First-principles data

AM05 predicts that TlLiBr2 (#123) (remark: doubtful: it includes the strain energy of another functional's geometry) has an E_form of -1.17 eV per atom.
DFT (PBEsol) gives rock-salt germanium carbide (#225) an E_form of 1.15 eV per atom.
PET-OMat-S (machine-learned potential) gives NiPtFe2 (#10) an E_form of -0.09 eV per atom.
DFT-LDA predicts that PtPbCSn (#156) (remark: doubtful: it includes the strain energy of another functional's geometry) has an E_form of 0.66 eV per atom.
PBE+D3(BJ) predicts that Nb2O5 (niobium pentoxide) (#11) has an E_form of -2.63 eV per atom. When Nb2O5 (phase not stated) is measured, the formation enthalpy is -442 kcal/mol.
PBE+D3(BJ) gives VMoS3Se (#156) an E_form of -0.91 eV per atom.
MACE-MPA-0 (machine-learned potential) predicts that ZrSiGeO6 (P2) has an E_form of -2.62 eV per atom.
PBE+D3(BJ) predicts that InGa3Al2N6 (Cm) (remark: doubtful: it includes the strain energy of another functional's geometry) has an E_form of -0.77 eV per atom.
optB88-vdW gives W7VN8 (#156) (remark: doubtful: it includes the strain energy of another functional's geometry) an E_form of -0.68 eV per atom.
BLYP gives CuRu3 (#187) (remark: doubtful: it includes the strain energy of another functional's geometry) an E_form of 0.17 eV per atom.
PET-MAD-S 1.6 (machine-learned potential) gives ordered LiTa0.5Nb0.5S3 (#146) an E_form of -1.15 eV per atom.
r2SCAN meta-GGA predicts that K2SiO3 (Cmc21) (remark: doubtful) has an E_form of -2.55 eV per atom. In experiments on K2SiO3 (phase not stated), the formation enthalpy is -365.9 kcal/mol (298 K).
DFT-LDA predicts that AlGaInSb3 (#156) (remark: doubtful: it includes the strain energy of another functional's geometry) has an E_form of -0.10 eV per atom.
AM05 gives Cs2TlGaCl6 (Fm-3m) (remark: doubtful: it includes the strain energy of another functional's geometry) an E_form of -1.44 eV per atom.
DFT (PBEsol) gives Ru2W3Si10 (#12) an E_form of -0.42 eV per atom.
DFT (PBE) predicts that NiIr2Si6 (#71) has an E_form of -0.47 eV per atom.
PET-OMat-S (machine-learned potential) predicts that Zr4Al2CN (P312) has an E_form of -0.93 eV per atom.
DFT (PBEsol) gives Ga3AsBi2 (#156) an E_form of -0.01 eV per atom.
MACE-MPA-0+D3(BJ) (machine-learned potential) gives Ti3CaBa2O9 (#123) an E_form of -3.32 eV per atom.
DFT (PBEsol) predicts that ordered Ba0.5Sr0.5NbO3 (#123) has an E_form of -2.95 eV per atom.
DFT-LDA gives WVS4 (#187) (remark: doubtful: it includes the strain energy of another functional's geometry) an E_form of -1.05 eV per atom.
DFT (PBEsol) gives ordered ZnSe0.5Te0.5 (#6) an E_form of -0.52 eV per atom.
AM05 gives CoRhMn2Ge2 (#187) an E_form of -0.26 eV per atom.
rVV10 gives 3R-tungsten diselenide an E_form of -0.46 eV per atom. In the lab, WSe2 (P63/mmc) shows a formation enthalpy of -190 kJ/mol (at 298 K).
PET-OMat-S (machine-learned potential) gives In2PdLi (#225) an E_form of -0.46 eV per atom.
LAK gives MnMo (#221) (remark: doubtful: it includes the strain energy of another functional's geometry) an E_form of 0.63 eV per atom.
DFT (PBEsol) gives delafossite AlAuO2 (#166) (starting from the R-3m structure) an E_form of -1.98 eV per atom.
TPSS predicts that SnPtS4 (P3m1) (remark: doubtful: it includes the strain energy of another functional's geometry) has an E_form of -0.36 eV per atom.
DFT-LDA gives Sc2GaIn3N6 (Cm) (remark: doubtful: it includes the strain energy of another functional's geometry) an E_form of -0.77 eV per atom.
AM05 predicts that Cs6OBr4 (#167) (remark: doubtful: it includes the strain energy of another functional's geometry) has an E_form of -1.86 eV per atom.
DFT (PBE) gives ReWS2Te2 (#187) (remark: doubtful: it includes the strain energy of another functional's geometry) an E_form of -0.19 eV per atom.
MACE-MPA-0 (machine-learned potential) predicts that HfTiCrN3 (#156) has an E_form of -1.34 eV per atom.